Compound  Symmetry  Case  Theory  Mean atomic volume [Å³ per atom]  experimental value
1T-GeS$_{2}$  P$\bar{3}$m1, no. 164  -  DFT-LDA  18.6  GeS2 (I-42d): volume = 22.88 Å³/atom (diffraction)
SiO2  P6222  +2% uniaxial strain along [11-20]  Vashishta (force field)  13.5  unstrained SiO2 (P6222): volume = 13.23 Å³/atom (diffraction)
AlBSb$_{2}$  C2/m, no. 12  -  rev-vdW-DF2  22.1  -
FeSb  P63/mmc  no spin  DFT (PBE)  17.1  -
GeBi$_{2}$SeTe$_{3}$  R3m, no. 160  -  rev-vdW-DF2  31.2  -
In2Ga2As3Sb  R3m  -  GFN1-xTB (tight binding)  26.6  -
wurtzite MgO  P63mc  +3% biaxial strain in the (11-20) plane  vdW-DF  13.1  unstrained MgO (Fm-3m): volume = 9.35 Å³/atom (300 K, diffraction)
PtFeCo$_{3}$Ni$_{3}$  P4mm, no. 99  (001) plane strained biaxially by -1%  EAM (force field)  11.3  -
Ga$_{3}$PAsSb  Imm2, no. 44  -  DFT (PBEsol)  23.6  -
BaSr$_{2}$Pb$_{3}$O$_{9}$  P$\bar{3}$m1, no. 164  -  MACE-MPA-0 (machine-learned potential)  16.0  -
TaSnTe$_{4}$  P2/m, no. 10  -  rev-vdW-DF2  31.8  -
HfGe$_{3}$O$_{8}$  Immm, no. 71  -  r2SCAN meta-GGA  10.2  -
HfTiS4  P-3m1  -  DFT-LDA  19.0  -
RbNaLi$_{2}$O$_{2}$  Pmn2$_{1}$, no. 31  -  DFT (PBEsol)  15.7  -
InGe  I$\bar{4}$m2, no. 119  -  DFT (PBEsol)  22.1  -
MgZnSi$_{2}$N$_{4}$  Pc, no. 7  -  DFT (PBE)  10.7  -
Ga$_{2}$AlAs$_{3}$  I$\bar{4}$m2, no. 119  +3% strain applied along the [110] axis  DFT (PBE)  24.0  -
Sn$_{2}$SSe  Pmm2, no. 25  (001) plane strained biaxially by +2%  DFT (PBE)  27.5  -
chalcopyrite AgAlTe$_{2}$  -  (001) plane strained biaxially by +1.5%  SevenNet-l3i5+D3(BJ) (machine-learned potential)  30.3  unstrained AgAlTe2 (I-42d): volume = 29.31 Å³/atom (diffraction)
Mn$_{3}$NiN  Pm$\bar{3}$m, no. 221  +0.75% strain applied along the [001] axis  DFT (PBEsol)  10.4  unstrained Mn3NiN (Pm-3m): volume = 11.74 Å³/atom (diffraction)
Sr$_{2}$HfZrO$_{6}$  I4/m, no. 87  -  DFT-LDA  13.2  -
Rb2MnTe2  Ibam  at 8 GPa  DFT (PBEsol)  30.0  Rb2MnTe2 (Ibam) at ambient pressure: volume = 39.08 Å³/atom (diffraction)
Ti$_{2}$InC MAX phase  -  +2.25% strain applied along the [11$\bar{2}$0] axis  DFT (PBEsol)  14.9  -
Y$_{3}$Sc$_{2}$AlN$_{6}$  P2/m, no. 10  -  r2SCAN meta-GGA  12.8  -